Calculated properties

With GGA-PBEsol, we obtain for a (111) film of Cu (about 10 Å thick, with In for the outermost Cu) a mean distance to the nearest neighbour of 2.530 Å, a height between the outermost atoms of 9.085 Å and a distance from a replaced site to the nearest atom of the rest of the film of 2.872 Å.
With GGA-PBEsol, we obtain for monoclinic PtPdTe₄(010) surface (space group P2₁/c, #14) (9.9-Å-thick slab) a surface energy of 0.42 J/m2.
Calculations on trigonal SnHfTi₂O₈ (space group P3m1, #156) with GGA-PBE yield a calculated band gap of 3.63 eV.
Calculations on a slab cut parallel to the (10-10) plane of zinc(II) oxide (ZnO) (roughly 11 Å in thickness, outermost Zn sites occupied by Mg) with GGA-PBE yield an ionization energy of 5.13 eV.
Calculations on a sheet of BiIn2SbTe6 with GGA-PBE yield a calculated gap between filled and empty levels of 0.090 eV.
With GGA-PBEsol, we obtain for a (111) film of Cr (about 11 Å thick, with Fe for the outermost Cr) (remark: doubtful) a net magnetic moment of 0.26 μB/atom.
Calculations on beta-trisilicon tetranitride(0001) surface (4.4-Å-thick slab) with GGA-PBE yield an electron affinity of 4.62 eV. Experiment gives Si3N4 (amorphous) an electron affinity of 2 eV.
With GGA-PBEsol, we obtain for ScAl3N4 (space group P-43m) a static dielectric constant of 9.8. Experiment gives Sc0.25Al0.75N (alloy, wurtzite, P63mc) a static permittivity of 22 (film, along c, 300 K, capacitance-voltage).
With SCAN, we obtain for the (100) surface of OsSbSe (space group P21/c) (11.7 Å film) an ionization energy of 4.88 eV.
Calculations on CuPt-ordered InGaSb₂ (space group R3m, #160) with GGA-PBE yield a lattice constant a of 4.546 Å, a lattice constant c of 22.31 Å, a density of 5.342 g/cm³, a mean distance to the nearest neighbour of 2.741 Å and a mean distance from Sb to its 4 nearest neighbours of 2.787 Å.
With HSE, we obtain for a neutral missing Ti atom in tetragonal Ba₂PbTiO₆ (space group P4mm, #99) (supercell of 40 atoms) (remark: doubtful) a calculated widest gap near the Fermi level of 0.853 eV.
Calculations on a slab cut parallel to the (010) plane of lead(II) telluride (PbTe) (roughly 8 Å in thickness, outermost Te sites occupied by Se) with HSEsol yield a calculated smallest direct gap of 0.913 eV.
With rev-vdW-DF2, we obtain for hexagonal GaBS₂ (space group P-6m2, #187) a lattice constant a of 3.287 Å and a lattice constant c of 14.76 Å.
With GGA-PBEsol, we obtain for the (11-20) surface of GaAl3N4 (space group P3m1) (7.8 Å film) a mean distance to the nearest neighbour of 1.851 Å, a distance between the film's outermost nuclei of 6.423 Å and a shortest distance between two atoms of 1.786 Å.
With DFT-LDA, we obtain for orthorhombic KFeCl₃(001) surface (space group Pnma, #62) (7.1-Å-thick slab) (remark: doubtful: it includes the strain energy of another functional's geometry) a surface energy of 0.36 J/m2.
Calculations on a (11-20) film of Bi (about 9 Å thick) with GGA-PBEsol yield a work function of 4.06 eV.
With GGA-PBEsol, we obtain for orthorhombic silver aluminum oxide(010) surface (6.9-Å-thick slab) a surface energy of 1.43 J/m2.
With GGA-PBEsol, we obtain for the (110) surface of LaNi2SiGe (space group I4mm) (4.1 Å film) a density of states within about 0.2 eV of the Fermi level of 0.763 states/eV per atom.
Calculations on rhombohedral GeSi₇ (space group R3m, #160) with PBEsol0 yield a calculated widest gap near the Fermi level of 1.701 eV and a calculated gap between filled and empty levels of 1.701 eV.
With GGA-PBEsol, we obtain for rhombohedral GaAlO₃(0001) surface (space group R-3, #148) (8.8-Å-thick slab) an ionization energy of 6.66 eV.
Calculations on cubic caesium iodide with GGA-PBEsol yield a calculated smallest direct gap of 3.617 eV. In experiments on CsI (Pm-3m), the band gap is 6.4 eV.
With DFT-LDA, we obtain for Nb substituting for Zr in HfZrN (space group Pmn21) (1 in 8) (remark: doubtful: it includes the strain energy of another functional's geometry) a substitution energy of 0.51 eV.
Calculations on trigonal Ge₂Si (space group P3m1, #156) with GFN1-xTB (tight binding) yield a calculated widest gap near the Fermi level of 0.268 eV and a calculated gap between filled and empty levels of 0.268 eV.
Calculations on rhombohedral AlInGa₂S₆ (space group R3, #146) with GGA-PBE yield a hole mass (harmonic mean over directions) of 0.652 m_e and an energy of mixing from InGaS3 and AlGaS3 in the R3c structure of 1.504 meV/atom.
Calculations on YScAl2N4 (space group Cmmm) with GGA-PBE yield a mean electron effective mass of 0.26 m_e.
Calculations on rhombohedral ZnSnAsSb(11-20) surface (space group R3m, #160) (10.6-Å-thick slab) with rev-vdW-DF2 yield an ionization energy of 4.91 eV.
With GGA-PBE, we obtain for orthorhombic Mn₂SeSO₈ (space group Amm2, #38) a calculated band gap of 0.91 eV.
With PBE+D3(BJ), we obtain for a free-standing 2D crystal of delta-CdI₂O₆ (2 layers thick) an electron affinity of 2.99 eV.
Calculations on a free-standing 2D crystal of HfSnSe₄ with GGA-PBE yield a work function of 5.85 eV.
With Stillinger-Weber (force field), we obtain for a sheet of MoW2S3Te3 a mean in-plane Young's modulus of the sheet of 86.77 N/m.
With PET-OMAD-S (machine-learned potential), we obtain for a P-on-C substitution (next to 4 V and 2 Zr) in tetragonal ZrVC₂ (space group P4/mmm, #123) (1-in-16 replacement) a substitution energy of -0.02 eV.
With vdW-DF, we obtain for a neutral Cu self-interstitial in rhombohedral CuInSSe (space group R3m, #160) (28-atom supercell, elemental reference states) (remark: doubtful: it includes the strain energy of another functional's geometry) a formation energy of 1.77 eV.